CaHCl (P4/nmm): calculated and measured properties

Density
- calculated, GGA-PBE: 2.338 g/cm³
- lab: 2.45 g/cm³ (PbClF type, 298 K)

Volume
- calculated, GGA-PBE: 18.12 Å³/atom
- lab: 16.96 Å³/atom (diffraction)

Lattice constant a
- calculated, GGA-PBE: 3.739 Å
- lab: 3.851 Å (diffraction)
- lab: 3.844 Å (powder, Guinier X-ray diffraction)
- lab: 3.843 Å (PbFCl type)